Calculated properties

r²SCAN gives Co₃Cu₂Si (No. 11) (remark: the magnetic order is undecided) a maximum atomic magnetic moment μ_max of 2.02 μ_B, a volume magnetization μ0M of 0.80 T, an unsigned degree of spin polarisation at EF of 42 % and an energy gain of the FM state over the most stable alternative spin configuration of 0.0 meV per magnetic atom.

r²SCAN predicts that Ag₇F₄₈GdV₈ (No. 12) (remark: the magnetic order is undecided) has a maximum atomic magnetic moment μ_max of 6.85 μ_B, a volume magnetization μ0M of 0.11 T and an energy gain of the FM state over the most stable alternative spin configuration of 1 meV per magnetic atom.

r2SCAN+U+rVV10 predicts that MoO₆PSi (No. 14) has a maximum atomic magnetic moment μ_max of 1.62 μ_B, a volume magnetization μ0M of 0.00 T and an energy gain of the FM state over the most stable alternative spin configuration of -80 meV per magnetic atom.

r²SCAN predicts that Co₂Ir₉Ta₃Zn₄ (No. 65) has a maximum atomic magnetic moment μ_max of 1.50 μ_B, a volume magnetization μ0M of 0.00 T, an unsigned degree of spin polarisation at EF of 0.00 % and an energy gain of the FM state over the most stable alternative spin configuration of -21 meV per magnetic atom.

r²SCAN gives CoO₁₀Ta₃Ti (No. 102) a maximum atomic magnetic moment μ_max of 2.09 μ_B, a volume magnetization μ0M of 0.00 T and an energy gain of the FM state over the most stable alternative spin configuration of -9 meV per magnetic atom.

r²SCAN gives Cu₂GaTi₃ (No. 227) a maximum atomic magnetic moment μ_max of 0.69 μ_B, a volume magnetization μ0M of 0.38 T, an unsigned degree of spin polarisation at EF of 50 % and an energy gain of the FM state over the most stable alternative spin configuration of 27 meV per magnetic atom.

Measurements on FeB (FeB type, Pnma) find a saturation moment per atom of 0.56 μB (bulk magnetic measurements). Measurements on FeB (Pnma) find an ordered moment of 1.1 μB (for Fe, 4 K, magnetisation). r²SCAN predicts that FeB (Cmcm) has a maximum atomic magnetic moment μ_max of 1.99 μ_B, a volume magnetization μ0M of 1.39 T, an unsigned degree of spin polarisation at EF of 48 % and an energy gain of the FM state over the most stable alternative spin configuration of 40 meV per magnetic atom.

r²SCAN gives Al₃FeTa₂ (No. 194) a maximum atomic magnetic moment μ_max of 2.19 μ_B, a volume magnetization μ0M of 0.00 T, an unsigned degree of spin polarisation at EF of 0.00 % and an energy gain of the FM state over the most stable alternative spin configuration of -45 meV per magnetic atom.

r²SCAN gives RbNi12Cu3Zn7Te2 (P4/mmm) (remark: the magnetic order is undecided) a maximum atomic magnetic moment μ_max of 0.24 μ_B, a volume magnetization μ0M of 0.00 T, an unsigned degree of spin polarisation at EF of 0.00 % and an energy gain of the FM state over the most stable alternative spin configuration of -1 meV per magnetic atom.

r2SCAN+rVV10 gives Al₂CrSe₄ (No. 12) a maximum atomic magnetic moment μ_max of 3.45 μ_B and a volume magnetization μ0M of 0.00 T.

r²SCAN predicts that GdZr7O15F (P1) (remark: the magnetic order is undecided) has a maximum atomic magnetic moment μ_max of 6.82 μ_B, a volume magnetization μ0M of 0.28 T and an energy gain of the FM state over the most stable alternative spin configuration of 0.0 meV per magnetic atom.

r²SCAN predicts that Be₄Si₂Zr₃ (No. 164) (remark: the magnetic order is undecided) has a maximum atomic magnetic moment μ_max of 0.11 μ_B, a volume magnetization μ0M of 0.00 T, an unsigned degree of spin polarisation at EF of 0.00 % and an energy gain of the FM state over the most stable alternative spin configuration of -1 meV per magnetic atom.

r²SCAN gives Al₄Ni₁₃Pd₂Ta (No. 83) a maximum atomic magnetic moment μ_max of 0.29 μ_B, a volume magnetization μ0M of 0.12 T, an unsigned degree of spin polarisation at EF of 76 % and an energy gain of the FM state over the most stable alternative spin configuration of 9 meV per magnetic atom.

r2SCAN+U predicts that BiCu₂₄Dy₄Na₃O₃₂ (No. 204) (remark: 4f moments left out; the magnetic order is undecided) has a maximum atomic magnetic moment μ_max of 0.57 μ_B, a volume magnetization μ0M of 0.01 T, an unsigned degree of spin polarisation at EF of 40 % and an energy gain of the FM state over the most stable alternative spin configuration of -52 meV per magnetic atom.

r²SCAN predicts that Co3Rh2Pd4 (Cmcm) has a maximum atomic magnetic moment μ_max of 2.27 μ_B, a volume magnetization μ0M of 0.96 T, an unsigned degree of spin polarisation at EF of 69 % and an energy gain of the FM state over the most stable alternative spin configuration of 17.1 meV per magnetic atom.

HSE predicts that Ca7Cu8NiO16 (Pmm2) has a maximum atomic magnetic moment μ_max of 1.71 μ_B and a volume magnetization μ0M of 0.06 T.